TlTe (I4/mcm): calculated and measured properties

Formation energy. Calculations give -0.21 eV/atom with PET-OMAD-S (machine-learned potential), -0.276 eV/atom with r2SCAN+rVV10, -0.293 eV/atom with DFT (r2SCAN) and -0.244 eV/atom with DFT (PBE). In the lab it is -45 kJ/mol, or -0.233 eV per atom (formation enthalpy, at 298 K, by electromotive force measurements).

Lattice constant a. Calculations give 13.29 Å with DFT (PBE) and 13.2 Å with DFT (r2SCAN). Measurements give 12.961 Å, 12.95 Å (W5Si3 derivative), 12.94 Å (tetragonal) and 12.953 Å (diffraction).